First-principles data

With DFT-PBE, we obtain for Tb2Fe2Cd (P4/mbm) a volume per atom of 20.9 Å³/atom.
With DFT-r2SCAN, we obtain for Cs2Ni2As2O7 (Imm2, no. 44) a magnetization M of 0.00 μ_B/atom.
With PET-OMat-S (machine-learned potential), we obtain for wurtzite cadmium monoxide ((11-20)-plane biaxial strain: +1%) a volume per atom of 17.2 Å³/atom. As measured, unstrained CdO (Fm-3m) has a volume of 12.94 Å³/atom (diffraction).
With PET-MAD-S 1.6 (machine-learned potential), we obtain for Ga3NPAs (P3m1, no. 156) a GH of 49.25 GPa, a Hill Young's modulus EH of 125.5 GPa, a C11 of 155.2 GPa, a C12 of 62.32 GPa, a C13 of 49.06 GPa and a C33 of 203.9 GPa.
Calculations on MgO (Fm-3m) (+2% biaxial strain in the (001) plane) with DFT-PBE (remark: without LO-TO splitting) yield a highest Γ-point phonon frequency of 412 cm^-1. In the lab, unstrained MgO (rocksalt, Fm-3m) shows a highest zone-centre phonon of 396.5 cm⁻¹ (single crystal, 295 K, infrared reflectance).
Calculations on Hf2Pt2SSe7 (P3m1, no. 156) ((0001)-plane biaxial strain: +0.75%) with PBE+D3(BJ) yield a lattice parameter a of 3.732 Å, a cell length c of 22.25 Å, a ρ_calc of 8.240 g/cm^3, an average nearest-neighbor distance of 2.575 Å, a shortest bond length from Se to its first coordination sphere of 2.515 Å and a maximum distance from Se to its first-shell neighbors of 2.686 Å.
Calculations on HfZrVO6 (P3m1, no. 156) with DFT-PBEsol yield a formation energy per atom of -3.06 eV/atom.
Calculations on Pt2GeSi (Pmc21, no. 26) with PW91 yield a mean density of states in a window of roughly ±0.2 eV centred on EF of 0.246 states/eV per atom.